Computed values

crystal & measured & theory & cell length a [Å] & cell length c [Å] \\
\hline
LiNbO3-type NiPbO₃ & a = 5.363, c = 14.09 Å & PBE+U & 5.440 & 14.40 \\